1. cobalt platinum fluoride (CoPtF₆) (space group R3̄, rhombohedral), +1.6% biaxial strain in the (10-10) plane, other dimensions held: r2SCAN+rVV10 calculated energy gap 1.69 eV
2. cesium calcium magnesium fluoride (Cs₂CaMgF₆) (space group Fm3̄m, cubic): PBE0-1/3 calculated energy gap 11.15 eV
3. ordered Ba₀.₅Sr₀.₅CdSi₀.₇₅Ge₀.₂₅ (space group I4mm, tetragonal): r2SCAN calculated energy gap 0.00 eV
4. ordered Mg₀.₂₅Cd₀.₅Zn₀.₂₅Se (space group R3m, rhombohedral): HSE06 calculated energy gap 1.83 eV
5. intermetallic Zr₂Co (space group I4/mmm, tetragonal): WC calculated energy gap 0.00 eV [expt.: Zr2Co (I4/mcm): band gap = 0 eV (a metal, no gap)]
6. ordered Al₀.₅Ga₀.₅As₀.₇₅Sb₀.₂₅ (space group Amm2, orthorhombic): r2SCAN calculated energy gap 0.72 eV
7. AgAuCd2Ga2Te6 (space group P1): PBEsol (remark: doubtful: it relaxed to a cell whose proportions differ from the given one's by over 8%) calculated energy gap 0.00 eV
8. magnesium orthostannate (Mg₂SnO₄) (space group Imma, orthorhombic): PBEsol calculated energy gap 1.63 eV